crystal; space group; case; functional; calculated smallest direct gap [eV]; experiment
GeSiN2O; P21; +1.5% biaxial strain in the (100) plane, other dimensions held; GW (G0W0@PBEsol); 5.427; -
hexagonal ZnTe; P63mc, hexagonal; -; HSE06@PBE; 2.215; ZnTe (F-43m): band gap = 2.26 eV (298 K)
triclinic Li4GeO4; P-1, triclinic; at the lattice parameters of Li4SiO4; PBE0@PBE; 6.816; -
cubic Ga4ZnCdO8; F-43m, cubic; -; PBE0@PBE; 4.342; -
ScAlN2; R-3m; +1% biaxial strain in the (11-20) plane; TPSS; 2.599; -
orthorhombic NaH2OCl; Cmcm, orthorhombic; pressurized to 3 GPa; DFT (PBE); 5.604; -
orthorhombic CaF2; -; pressurized to 2.5 GPa; PBEsol+D3(BJ); 8.022; CaF2 (Fm-3m) at ambient pressure: smallest direct gap = 12.1 eV (far-UV reflectance)
rhombohedral In2AlScO6; R3, rhombohedral; (10-10) plane strained biaxially by +2.4%, remaining dimensions unchanged; r2SCAN meta-GGA; 2.959; -
trigonal Zn3S2Te; P3m1, trigonal; +1% isotropic strain within the (0001) plane; HSEsol; 1.304; -
monoclinic ordered GeS0.25Se0.75; P21, monoclinic; +2.4% strain along [010], no Poisson relaxation; GLLB-SC; 1.818; -
wurtzite GaP; -; -; DFT (PBEsol); 1.296; GaP (P63mc): band gap = 2.19 eV (nanostructure, film, 10 K, photoluminescence excitation)
ScF3; Pm-3m; -; GW (G0W0@PBE); 11.29; -
tetragonal ordered PbTe0.5S0.5; P4/mmm, tetragonal; -; mBJ; 0.684; -
tetragonal ordered Hf0.5Ti0.5O2; P-4m2, tetragonal; at the lattice parameters of HfZrO4; AM05; 2.238; -
zinc-blende Si0.5Ge0.5; -; +3.6% isotropic strain within the (110) plane; GW (G0W0@PBEsol); 1.464; -
hexagonal GaS; P-6m2, hexagonal; -; HSE06@PBE; 2.398; GaS (P63/mmc): smallest direct gap = 3.05 eV